At the MACE-MPA-0 (machine-learned potential) level, Al4PAs2Sb in R3m (+0.5% uniaxial strain along [0001]) shows a volume of 24.0 Å³ per atom.
At the PET-MAD-S 1.6 (machine-learned potential) level, AlGa2As2Sb in I-4m2, no. 119 (+0.5% (001) biaxial strain) shows a volume of 24.9 Å³ per atom.
According to PBE, Co2LaB2 in I4/mmm, no. 139 has a volume of 13.3 Å³ per atom.
According to SevenNet-0 (machine-learned potential), ZnMg2O3 in P-3m1, no. 164 has a volume of 9.8 Å³ per atom.
In experiments on unstrained PbCsI3 (Pnma), the volume is 44.39 Å³/atom (293 K, diffraction). According to PET-MAD-S 1.6+D3(BJ) (machine-learned potential), beta-PbCsI3 (+2% (001) biaxial strain) has a volume of 49.6 Å³ per atom.
In experiments on Al2Ti (Cmmm), the volume is 16.09 Å³/atom (diffraction). According to PBE, h-Al2Ti has a volume of 16.0 Å³ per atom.
As measured, NbAgK2S4 (Fddd) has a volume of 27.62 Å³/atom (diffraction). According to PET-MAD-S 1.6 (machine-learned potential), NbAgK2S4 in Fddd, no. 70 has a volume of 27.9 Å³ per atom.
In the lab, unstrained MoS2 (R3m) shows a volume of 17.68 Å³/atom (diffraction). At the GFN1-xTB (tight binding) level, 3R-MoS2 in R3m (-0.75% biaxial strain in the (0001) plane) (remark: doubtful: it relaxed to a cell whose proportions differ from the given one's by over 8%) shows a volume of 17.6 Å³ per atom.
According to PBE+U, OsMnCa2O6 in I4/m, no. 87 has a volume of 12.2 Å³ per atom.
According to r²SCAN, Sn3CuZr5 in P6_3/mcm, no. 193 has a volume of 21.1 Å³ per atom.
Experiment gives CO2 (Pa-3) a volume of 14.82 Å³/atom (150 K, diffraction). At the LDA level, CO2 in C2/c, no. 15 shows a volume of 7.4 Å³ per atom.
According to PET-OMat-S+D3(BJ) (machine-learned potential), Li2ZrN2 in P-3m1 (+1.5% uniaxial strain along [11-20]) has a volume of 9.9 Å³ per atom.
According to MACE-MPA-0 (machine-learned potential), ZrHfBa2O6 in P4/mmm, no. 123 has a volume of 15.1 Å³ per atom.
At the PBEsol level, WZr2HfF12 in R-3m, no. 166 (remark: doubtful: it relaxed to a cell whose proportions differ from the given one's by over 8%) shows a volume of 17.4 Å³ per atom.
At the MACE-MPA-0 (machine-learned potential) level, CuZnO2 in R3m shows a volume of 12.1 Å³ per atom.
In the lab, NbSrO3 (Pnma) at ambient pressure shows a volume of 13.07 Å³/atom (diffraction). According to PBE, NbSrO3 in Pm-3m, no. 221 (at p = 10 GPa) has a volume of 12.9 Å³ per atom.